In2Al3P2As3 (space group #160), biaxial ε∥ = -1.5%, (11-20) plane / RPBE / hole effective mass (harmonic mean over directions) 0.229 m_e / E(ε) − E(0) 4.587 meV atom⁻¹ / mean in-plane normal stress in the tension-positive convention -1.979 GPa
MgZnGe2O6 (space group Cm) / rSCAN (remark: doubtful: it includes the strain energy of another functional's geometry) / heat of formation -1.91 eV/atom
Ba2RuMnBi4 (space group #119) / PBE (remark: doubtful) / cell volume per atom 31.2 A^3/atom
HfZr7N8 (space group C2/m) / MACE-MPA-0 (machine-learned potential) / lowest q = 0 optical phonon frequency ν_opt (minus sign if imaginary) 100.3 1/cm
ScN (space group P63/mmc) / PBE0 / calculated band-gap energy 1.75 eV [experimental value: ScN (Fm-3m): band gap = 0.9 eV]
PtNi2Si6 (space group I4/mmm), at 4.5 GPa / PBEsol / cell volume per atom 13.7 A^3/atom
GeO2 (space group #15) / PBEsol / cell volume per atom 15.7 A^3/atom [experimental value: GeO2 (P42/mnm): volume = 9.22 Å³/atom (diffraction)]
BaSrHf2O6 (space group Imm2) / PBE / cell volume per atom 14.4 A^3/atom
K2PbSnBr6 (space group #83), at a pressure of 4 GPa / LDA / lattice parameter a 7.436 angstrom / unit-cell edge length c 5.570 angstrom / theoretical density 4.763 g/cm3 / average nearest-neighbor distance 2.870 angstrom / mean distance between the potassium site and the 8 closest atoms 3.482 angstrom
SnGeSi4O12 (space group #5), biaxial ε∥ = -0.8%, (001) plane / HSE06@PBE / calculated minimum direct band gap 5.713 eV
Zr3Cu4Ge2 (space group #189), [1-100] axis strained uniaxially by +2% / PBE / DOS near EF (about ±0.2 eV) 0.388 states/eV per atom
B2 NbRu (space group #221) / RPBE / heat of formation -0.18 eV/atom
CoPtSi2 (space group Pm), at 12 GPa / PBEsol / DOS near EF (about ±0.4 eV) 0.236 states/eV per atom
Fe4PtNi2 (space group R-3m) / PET-OMat-S (machine-learned potential) / elastic stiffness coefficient c11 246.7 GPa / elastic stiffness coefficient c12 144.1 GPa / elastic stiffness coefficient c13 79.73 GPa / elastic stiffness coefficient c33 312.0 GPa / elastic stiffness coefficient c44 25.73 GPa
SnGeF8 (space group #12) / PBE+D3(BJ) / calculated minimum direct band gap 3.682 eV
TiTa2NbN4 (space group #160) / PET-MAD-S 1.6 (machine-learned potential) / cell volume per atom 10.5 A^3/atom